Calculated properties

Calculations on MnBaSb2 in I4/mmm, no. 139 with DFT (PBEsol) yield a volume of 28.8 Å³ per atom. In experiments on MnBaSb2 (I4/mmm), the volume is 31.22 Å³/atom (diffraction).

With PBE0, we obtain for 4H-germanium (ε_biax = +2.25% in the (0001) plane) (remark: doubtful: the step to a band edge, which was taken from another method's bands, may not hold here) a calculated smallest direct gap of 0.657 eV.

Calculations on ordered Sn0.5Si0.5O2 in P2, no. 3 with DFT (PBEsol) yield a volume of 13.9 Å³ per atom.

With DFT (PBE), we obtain for InScO3 in R3c, no. 161 (ε_biax = -1.5% in the (10-10) plane) a hole mass (harmonic mean over directions) of 1.863 m_e.

Calculations on nickel monosilicide in Pmmn, no. 59 (under an applied pressure of 8 GPa) with DFT (PBE) yield a lattice constant a of 2.969 Å, a lattice constant b of 3.245 Å, a lattice constant c of 4.671 Å, a density of 6.402 g/cm³ and a mean distance to the nearest neighbour of 2.335 Å. Experiment gives NiSi (Pmmn) a = 3.021 Å (synchrotron powder XRD, on the paper's own axes). Experiment gives NiSi (orthorhombic, Pnma) at ambient pressure a density of 5.92 g/cm³ (theoretical density).

With DFT (LDA), we obtain for Cd2SSe in P3m1 a shear modulus (Hill average) of 15.85 GPa, a Young's modulus (Hill average) of 43.91 GPa, an elastic constant C11 of 87.04 GPa, an elastic constant C12 of 55.97 GPa and an elastic constant C13 of 48.20 GPa.

With DFT (PBE), we obtain for ordered NiSi0.75Ge0.25 in Pm, no. 6 (ε_biax = -2.4% in the (010) plane) (remark: doubtful) an energy relative to the unstrained cell of 7.065 meV/atom.

Calculations on brownmillerite In2Sr2O5 in Ima2, no. 46 with hybrid DFT (HSE06) yield a calculated band gap of 2.23 eV.

With DFT (r2SCAN), we obtain for ZnAl2O4 spinel in Fd-3m (-1.2% biaxial strain in the (001) plane) a mean electron effective mass of 0.37 electron masses.

With DFT (PBEsol), we obtain for L10 iron palladium (under an applied pressure of 10 GPa) a lowest optical phonon at the zone centre (negative if imaginary) of 192.1 cm⁻¹.

Calculations on ordered Cd0.25Zn0.75S0.5Se0.5 in P3m1, no. 156 with WC yield a calculated smallest direct gap of 0.697 eV.

With GW (G0W0 from PBE), we obtain for GaAuBr4 in C2/m, no. 12 a calculated band gap of 3.01 eV.